First-principles data

[HSE06+D3] tin(IV) hydride (C2/c, monoclinic), pressure: 3 GPa: lattice constant a = 8.254 Å, lattice constant b = 4.045 Å, lattice constant c = 8.250 Å, density = 3.527 g/cm³, mean distance to the nearest neighbour = 1.699 Å, shortest distance from H to its first shell of neighbours = 1.698 Å [lab value: SnH4 (C2/c): a = 8.874, b = 4.547, c = 8.757 Å (5 K, neutron powder diffraction, on the paper's own axes)]
[r²SCAN] CsKBi₂O₄ (C2, monoclinic): mean electron effective mass = 0.80 electron masses
[GGA-PBEsol] Au3TaSeTe3 (R3m): lowest optical phonon at the zone centre (negative if imaginary) = 35.37 cm⁻¹
[TM] PtTeSe (P3m1, trigonal): calculated band gap = 0.00 eV